Computed values

Formula & Symmetry & System & Method & Remark & Result & expt. \\
\hline
intermetallic Zr2TiAl3 & P63/mmc, No. 194 & neutral V_Ti center, periodic cell with 36 atoms & DFT (PBEsol) & doubtful: the average over energy may be far from the value at the Fermi level itself, and can even change the other way & density of states within about 0.4 eV of the Fermi level 0.871 states/eV per atom & - \\
intermetallic TaCo4Al5 & P4/mmm, No. 123 & (110)-oriented surface, thickness t = 8.0 Å & r2SCAN meta-GGA & - & calculated band gap 0.00 eV & - \\
Hf4Cu4Ge2Si2Bi3Sb & Fmm2, No. 42 & - & r2SCAN meta-GGA & - & mean distance from Bi to its 8 nearest neighbours 2.858 Å & - \\
VCr5 & Cmmm & (010) surface, 6.0 Å film & MACE-MPA-0 (machine-learned potential) & - & surface energy 3.18 J/m2 & - \\
intermetallic Au2Cu & I4/mmm, No. 139 & Ni_Au center, 1 out of 18 & HSE06 hybrid DFT & doubtful: the cells may differ in a second way, such as a distortion that only some of them made, so their differences needn't come from the stated change & density of states within about 0.4 eV of the Fermi level 0.217 states/eV per atom & - \\
calcium magnesium germanide CaMgGe & Pnma, No. 62 & (100)-oriented surface, thickness t = 18.5 Å & HSE03+SOC & - & ionization potential 2.19 eV & - \\
B3P2As & P3m1 & (11-20) surface, 8.1 Å film & HSE06 hybrid DFT & - & calculated band gap 1.31 eV & - \\
WRu3Si2 & P4/mmm & - & MS1 & - & density of states within about 0.2 eV of the Fermi level 0.335 states/eV per atom & - \\
intermetallic YbPb3 & Pm-3m, No. 221 & - & PET-OMat-S (machine-learned potential) & - & volume 29.1 Å³/atom & volume = 28.82 Å³/atom (diffraction) \\
Ta4Rh5In & P4/mmm & (101) surface, 8.5 Å film & HSE06 hybrid DFT & - & calculated band gap 0.00 eV & - \\
Sc4GeTe4 & C2/m, No. 12 & (110)-oriented surface, thickness t = 3.8 Å & DFT-LDA & - & electron affinity 4.55 eV & - \\
Cs2ZrCl4Br2 & C2/m, No. 12 & (110)-oriented surface, thickness t = 12.7 Å & TM & - & ionization potential 6.08 eV & - \\
strontium calcium palladium phosphide SrCa3Pd4P4 & Pmm2, No. 25 & - & HISS & doubtful: the cell and its end members may not have kept one structure & energy of mixing from CaPdP and SrPdP in the Pmc21 structure 56 meV/atom & - \\
intermetallic Co5Pd3 & P3m1, No. 156 & - & r2SCAN meta-GGA & - & density of states within about 0.2 eV of the Fermi level 0.737 states/eV per atom; spin polarisation near the Fermi level -63.44 %; largest spin moment on one atom 2.084 μB & - \\
PbGe2F6 & C2/m, No. 12 & (010)-oriented surface, thickness t = 6.9 Å & r2SCAN meta-GGA & doubtful: the cells may differ in a second way, such as a distortion that only some of them made, so their differences needn't come from the stated change & calculated band gap 4.93 eV & - \\
ordered PbS0.5Se0.5 & Fmmm, No. 69 & (010)-oriented surface, thickness t = 15.0 Å & HSE06 hybrid DFT & - & calculated smallest direct gap 1.306 eV & bulk PbS0.5Se0.5 (alloy, Fm-3m): band gap = 0.33 eV (300 K) \\